Formula, Space group, System, observed, Method, Remark, Result
1T-Nb₂CS₂, P3̄m1, -, Nb2CS2 (MXene): superconducting temperature 6.4 K (S-terminated MXene), isotropic Eliashberg theory in PBEsol, -, T_c (isotropic Migdal–Eliashberg) 1.1 K
Cd₃AsBr₃, Pm, -, -, r2SCAN+rVV10, -, D_calc 4.92 g/cm³; E_compound − E_competing phases 51 meV/atom; cohesive energy E_c 2.32 eV/atom
PrPd5Al2, I4/mmm, (114) surface, -, r²SCAN, -, work function Φ 4.18 eV
KBaBi, Pnma, -, -, HSE06+D3, -, calculated minimum direct band gap 1.03 eV; D_calc 5.38 g/cm³
Li₂SO₄ (lithium sulfate), I4/m, -, "Li2SO4 (P21/c): volume 11.70 Å³/atom (diffraction); Li2SO4 (monoclinic, P21/c): formation enthalpy -2.126 eV/atom", "a learned potential, on a structure that the potential relaxed and DFT didn't", -, "mean atomic volume of the structure optimised with a machine-learned potential and not with DFT 14.05 Å³ per atom; MLIP formation energy (MLIP-relaxed structure, no DFT relaxation) -2.121 eV/atom; energy relative to competing phases from a machine-learning potential, on a geometry optimized with the potential but not with DFT 47 meV/atom"
NaAu4Hg, F-43m, -, -, r²SCAN, -, E_compound − E_competing phases -11 meV/atom; density of states at the Fermi energy 0.20 per eV per atom
intermetallic TcRh₃, R3̄m, -, -, r²SCAN, -, electrical resistivity of a square nanowire 8 nm wide at 300 K (r2SCAN) 13.0 uOhm cm
ScAuGe (scandium gold germanide), P6₃mc, -, -, r²SCAN, -, D_calc 9.34 g/cm³; E_compound − E_competing phases -53 meV/atom; cohesive energy E_c 4.55 eV/atom; density of states at the Fermi energy 0.14 per eV per atom
Li₄FeSb₂ (lithium iron antimonide), P4₂22, -, -, r²SCAN, -, calculated minimum direct band gap 0.52 eV
ordered CuSe₀.₅S₀.₅, P3m1, -, -, isotropic Eliashberg theory in PBEsol, -, T_c (isotropic Migdal–Eliashberg) 1.6 K
BiSbS3, R3m, -, -, r²SCAN, -, magnetization M 0.00 μ_B/atom
TaNbSe4S2, Pm, -, -, r2SCAN+rVV10, -, "ω_p,max 7.44 eV; plasma frequency anisotropy ω_p,max/ω_p,mid 2.2"
La3VSb5, P63/mcm, -, -, "a learned potential, at 300 K with vibrations, on a structure that the potential relaxed and DFT didn't", -, volume at 300 K from a machine-learned potential including vibrational effects 27.23 Å³ per atom
intermetallic TiTa₈, I4/mmm, -, -, "r2SCAN, from the optical spectrum", -, plasma frequency of the Drude term 6.83 eV
SnICl, Pnma, -, -, optB86b-vdW, -, D_calc 5.01 g/cm³; E_compound − E_competing phases -8 meV/atom
intermetallic Sc₅Mo₄Ru₆, I4/mmm, -, -, PBEsol, -, magnetization M 0.00 μ_B/atom
ordered Hg₀.₅Zn₀.₅I₂, I4̄, -, -, vdW-DF-cx, -, E_form -0.39 eV/atom
Mg₂CdMoO₆ (magnesium cadmium molybdenum oxide), R3, -, -, BEEF-vdW, -, D_calc 5.04 g/cm³
beta-manganese monoboride, -, -, -, time-dependent r2SCAN, -, main EELS peak energy (TDDFT) 25.9 eV
intermetallic LaBe₂Ga₂, I4/mmm, -, -, "phonons alone in r2SCAN, at 300 K", -, r2SCAN electron mean free path at 300 K 9.2 nm
NbZr₁₁SbTe₃, P1, -, -, r²SCAN, -, magnetization M 0.00 μ_B/atom
intermetallic Na₂Mg₄Hg₅, Ibam, -, -, r²SCAN, -, calculated band-gap energy 0.00 eV
TaReP₂ (tantalum rhenium phosphide), P6̄m2, -, -, r²SCAN, -, atomic volume 14.8 Å³ per atom
LaPdSn, P-62m, -, -, r²SCAN, -, D_calc 8.38 g/cm³; cohesive energy E_c 4.75 eV/atom; density of states at the Fermi energy 0.244 per eV per atom
Sm₂AlGe₂ (samarium aluminum germanide), Immm, -, -, r²SCAN, 4f moments left out, magnetization M 0.00 μ_B/atom
1T-platinum disulfide, -, -, -, r2SCAN+rVV10, -, conduction-band effective mass 0.35 mₑ
Cs₆K₂O (cesium potassium oxide), I4/mmm, -, -, r2SCAN+rVV10, -, D_calc 1.99 g/cm³; cohesive energy E_c 1.42 eV/atom
TiLi₂TeO₆, Pnn2, -, -, r2SCAN+rVV10, -, ω_max(Γ) without LO-TO splitting 812 cm⁻¹; differential Raman cross-section per unit volume of the most intense peak between 120 and 400 cm⁻¹ 46.1 10⁻⁹ per cm and steradian; total Raman efficiency S_tot in the 120–400 cm⁻¹ window without LO lines 361.7 10⁻⁹ per cm and steradian; area of the most intense Raman band in the 120–400 cm⁻¹ range as a percentage of the full-spectrum area 4 %
Ru2MnGe, Fm-3m, -, -, r²SCAN, -, atomic volume 13.3 Å³ per atom
Mo2Se, P4/nmm, -, -, r2SCAN+rVV10, -, atomic volume 17.5 Å³ per atom
LaCd2Si2, I4/mmm, -, -, r²SCAN, -, calculated band-gap energy 0.00 eV
La₂TeI₂, P3̄m1, -, -, r2SCAN+D4, -, magnetization M 0.00 μ_B/atom